SrSi2O5 [Cmce]
functional: r²SCAN
magnetic moment: 0.00 Bohr magnetons per atom

Al2PN [I-42d]
functional: r²SCAN
E_f: -0.99 eV/atom

orthorhombic Y3LuN4 [Cmmm, orthorhombic]
functional: r²SCAN with the gap of HSE06, with independent particles
k_film(365 nm): 0.89
365 nm refractive index (RI) of the film: 2.62

(311)-oriented cubic Co4VTa surface [F-43m, cubic]
functional: r²SCAN
γ_surf: 2.74 J/m^2

sulvanite (VCu3S4)
functional: HSE
calculated direct gap Eg^dir: 2.37 eV

rhombohedral ScZn2SbO6 [R3, rhombohedral]
functional: HSE
calculated direct gap Eg^dir: 4.57 eV
crystal density: 5.90 g/cc
energy above the convex hull of competing phases: 15 meV per atom

melilite-type MnSr2Ge2O7
functional: r²SCAN+U
magnetic moment: 0.00 Bohr magnetons per atom

rhombohedral Ni4MgO8 [R-3m, rhombohedral], gap: HSE06, wavelength: 589, thickness: 200
functional: r²SCAN+U with independent particles and HSE06's gap, where absorption reaches 1 per μm
remark: 0.57 eV above the gap
absorption onset (α = 1 μm⁻¹): 2.51 eV

L12 Ir3U
functional: r²SCAN
shear modulus: 134 GPa
Young's modulus: 347 GPa

monoclinic BiNaO2 [C2/c, monoclinic]
functional: r²SCAN
volume: 15.5 Å3/atom
measured: volume 15.60 Å³/atom (diffraction)

orthorhombic CuGeAsS [Pmn2_1, orthorhombic]
functional: r²SCAN
bulk modulus B: 76 GPa

hexagonal GaNb3C2 [P6_3/mmc, hexagonal]
functional: phonons alone in PBEsol, at 300 K
electronic mean free path ℓ at T = 300 K: 5.6 nm